SbSeI (Pnma) by PBE+D3(BJ) -> cell volume per atom 30.7 Å³ per atom; vs measured: volume = 31.15 Å³/atom (diffraction)
Mg₂H₂O₃ (P3̄m1) by r2SCAN+D3(BJ) -> cell parameter a 3.034 Å, cell length c 7.216 Å
ScLaGe₂Si₂ (P2) by DFT (PBE) -> ρ_calc 5.073 g/cc, avg. NN distance rNN 2.630 Å, cell parameter a 5.661 Å, b 5.645 Å, cell length c 8.334 Å, lattice angle β of the conventional cell 108.7 °
L10 CuNi, Au_Cu, site fraction 1/16 by DFT (PBE) (remark: doubtful: it includes the strain energy of another functional's geometry) -> substitution energy E_sub 0.17 eV
Ti₅ZrN₆ (C2/m) by DFT (PBEsol) -> near-Fermi-level density of states (DOS, window half-width ≈ 0.4 eV) 0.400 states/eV per atom
NiCu₃ (Pm3̄m), (111) surface plane, film thickness 6.1 Å by WC -> work function Φ 5.05 eV
Cu2BrI (P3m1) by DFT (PBEsol) -> cell volume per atom 24.0 Å³ per atom
RuCoSi₄ (P4/mmm) by AM05 -> calculated energy gap 0.00 eV